At the PBEsol level, a sheet of Janus PtSSe (P3m1) (3 layers) (remark: doubtful) shows a DOS within ~0.2 eV of E$_{F}$ of 0.156 states/eV per atom.
According to SCAN, a $\mathrm{V_{Si}}^{0}$ center (10-fold site) in ZrTa$_{2}$Si$_{6}$ (C222, No. 21) (36-atom supercell, referenced to the pure elements) (remark: doubtful: it includes the strain energy of another functional's geometry) has a ΔE$_{f}$ of 2.6 eV.
At the PBE level, Co$_{2}$PtAl (Pmmm, No. 47) shows a magnetic moment per atom of 0.6 μ_B/atom.
According to r2SCAN, a $\mathrm{Ga_{Pt}}^{0}$ center in BaPtZnGa (R3m, No. 160) (32-atom supercell, referenced to the pure elements) (remark: doubtful: it includes the strain energy of another functional's geometry) has a ΔE$_{f}$ of 1.7 eV.
At the HSEsol level, the (010) surface of Sc4AlInN6 (C2/m) (9.4 Å film) shows an ionization energy of 4.0 eV.
At the PBE level, Ge$_{2}$Si$_{3}$C$_{3}$Sn$_{2}$ (R3m, No. 160) shows a DOS within ~0.4 eV of E$_{F}$ of 0.070 states/eV per atom.
At the rev-vdW-DF2 level, a $\mathrm{V_{Sn}}^{0}$ center in TiSnSe$_{4}$ (P-3m1, No. 164) (24-atom supercell, referenced to the pure elements) (remark: doubtful: it includes the strain energy of another functional's geometry) shows a ΔE$_{f}$ of 3.5 eV.
According to r2SCAN+rVV10, a two-dimensional structure of FeCoO$_{4}$ (P2/m, No. 10) (1 monolayer) (remark: doubtful: it includes the strain energy of another functional's geometry) has an E$_{form}$ of -1.2 eV per atom.
At the PBE level, RuNiGeSi (P2$_{1}$, No. 4) (remark: doubtful) shows a Hill shear modulus of 81.53 GPa, an aggregate Young's modulus Y (VRH) of 212.0 GPa, a Poisson's ratio (Voigt–Reuss–Hill average) of 0.300, a polycrystalline longitudinal sound velocity of 5.869 km s⁻¹, a transverse wave speed c$_{T}$ in a polycrystalline solid of 3.137 km s⁻¹ and a Debye temperature derived from elastic moduli of 443.1 K.
According to PBEsol+D3(BJ), a (110) slab of SrCO$_{3}$ (strontium carbonate) (Pnma, No. 62) (8.4 Å thin film) has an ionization energy of 5.1 eV.
At the revPBE level, BaSr$_{2}$Hg$_{3}$ (P-3m1, No. 164) (remark: doubtful: it includes the strain energy of another functional's geometry) shows an E$_{form}$ of -0.5 eV per atom.
At the r2SCAN level, a $\mathrm{V_{Pt}}^{0}$ center in YPtGa$_{3}$ (I-4m2, No. 119) (25-atom supercell, referenced to the pure elements) shows a ΔE$_{f}$ of 2.0 eV.
According to PBEsol, a (0001)-oriented film of Fe (iron) (ca. 10 Å thick, outermost iron exchanged for cobalt) (remark: doubtful) has a work function φ of 5.2 eV.
According to LDA, a two-dimensional structure of Sc$_{2}$Ge$_{2}$S$_{5}$ (P-3m1, No. 164) (1 monolayer) has an E$_{vac}$ − E$_{CBM}$ of 5.2 eV.
At the PBEsol level, CuZn2GaS4 (I-42m) shows a lattice constant a of 5.324 Å, a c of 10.59 Å, a density of 4.340 g/cc, a mean distance to the closest neighbouring atom of 2.289 Å and a mean Zn–neighbor distance (4 nearest neighbors) of 2.319 Å. As measured, it has a = 5.363, c = 10.587 Å (299 K, diffraction).
At the PBEsol level, the (110) surface of WP (I41md) (6.8 Å film) shows a mean distance to the closest neighbouring atom of 2.355 Å, a geometric slab thickness excluding atomic radii of 5.788 Å and a minimum nearest-neighbour distance of 2.280 Å.
At the SevenNet-l3i5 (machine-learned potential) level, a $\mathrm{V_{F}}^{0}$ center (site 1 of 3) in RbKAl$_{2}$F$_{8}$ (Cmmm, No. 65) (24-atom supercell, referenced to the pure elements) shows a ΔE$_{f}$ of 5.6 eV.
According to r2SCAN, Lu$_{4}$IrCuZn$_{2}$(10-10) surface (R-3m, No. 166) (4.1 Å thin film) has a surface energy γ of 1.4 J/m².
According to SevenNet-l3i5+D3(BJ) (machine-learned potential), a neutral Ga vacancy (site 2 of 2) in In2Ga2S3Se (P3m1) (32-atom cell, from the pure elements) has a ΔE$_{f}$ of 2.1 eV.
According to HSE06, a $\mathrm{V_{Se}}^{0}$ center in a sheet of GaSe (gallium(II) selenide) (cell size N$_{atoms}$ = 32) has a calculated widest gap in the density of states around E$_{F}$ of 2.196 eV and a calculated gap between the highest occupied and lowest unoccupied levels of 2.196 eV.
At the SevenNet-0 (machine-learned potential) level, the (110) surface of RuO2 (Pa-3) (6.8 Å film) shows a surface energy γ of 1.5 J/m².
According to rVV10, a $\mathrm{Ge_{Te}}^{0}$ center in Ge$_{4}$SSe$_{2}$Te (Pm, No. 6) (cell size N$_{atoms}$ = 32) has a calculated widest gap in the density of states around E$_{F}$ of 0.258 eV and a calculated gap between the highest occupied and lowest unoccupied levels of 0.134 eV.
According to PBEsol, ordered Sn$_{0.0625}$Ge$_{0.0625}$Si$_{0.875}$ (Cm, No. 8) has an E$_{form}$ of 0.0 eV per atom.
According to PBEsol, L10 iron palladium(110) surface (5.7 Å thin film) has a mean distance to the closest neighbouring atom of 2.591 Å, a geometric slab thickness excluding atomic radii of 3.802 Å and a minimum nearest-neighbour distance of 2.558 Å.